Simulation summary

CHGNet 0.3.0 (machine-learned potential) run on CuNd2O4 (I4/mmm, no. 139) finished: volume = 13.9 Å³/atom [expt.: volume = 13.57 Å³/atom (293 K, diffraction)]
PBEsol run on Zr2HfSiO8 (I-4, no. 82) (remark: doubtful) finished: electron effective mass = 2.60 m_e
PBEsol run on Ni2PdPtGe4 (Pm, no. 6), +1% biaxial strain in the (001) plane finished: volume = 14.8 Å³/atom
r2SCAN run on GaCd2CuS4 (I-42m, no. 121) (remark: without LO-TO splitting) finished: highest zone-center phonon = 329 cm-1
MACE-MPA-0 (machine-learned potential) run on Fe2TiC (Fm-3m, no. 225) finished: lowest optical phonon at the zone centre (negative if imaginary) = -43.52 cm⁻¹
PET-OMAD-S (machine-learned potential) run on Ag2CuSb (Pmn21) (remark: without LO-TO splitting) finished: highest zone-center phonon = 168 cm-1
AM05 run on Nb6CN2 (P-3m1) (remark: doubtful: the average over energy may be far from the value at the Fermi level itself, and can even change the other way) finished: density of states within about 0.2 eV of the Fermi level = 0.431 states/eV per atom
PBEsol run on Sn4InCuAu2 (Pmn21, no. 31), at 1 GPa finished: longest distance from Sn to its first shell of neighbours = 3.497 Å, change in volume = -1.347 %
r2SCAN+rVV10 run on Ge2CO6 (C222, no. 21) finished: lowest optical phonon at the zone centre (negative if imaginary) = -189.2 cm⁻¹
LDA run on K2TaNbO6 (Fm-3m), at 2.5 GPa finished: lattice constant a = 7.889 Å, density = 6.062 g/cm³, mean distance to the nearest neighbour = 2.134 Å
vdW-DF-C09 run on LaKSiS4 (P21/m, no. 11), -1.2% biaxial strain in the (001) plane finished: calculated band gap = 2.26 eV
HSE06 run on cubic ZrO2 (Fm-3m, no. 225) finished: calculated band gap = 5.07 eV [expt.: band gap = 5.8 eV (cubic fluorite, indirect)]
PBEsol run on KLiTa2O6 (R3) finished: density = 6.792 g/cm³, mean distance to the nearest neighbour = 2.018 Å, lattice constant a = 5.543 Å, lattice constant c = 13.89 Å, mean distance from the K site to its 6 nearest neighbours = 2.697 Å
PBEsol run on Ru3Sb4 (C2/m, no. 12) finished: volume = 19.5 Å³/atom
LDA run on rock-salt NaI, -1.2% biaxial strain in the (001) plane finished: energy relative to the unstrained cell = 1.542 meV/atom, mean in-plane stress, positive in tension = -0.692 GPa
PBEsol run on ordered ZnGe0.5Si0.5N2 (P21, no. 4), -3% biaxial strain in the (001) plane finished: volume = 10.4 Å³/atom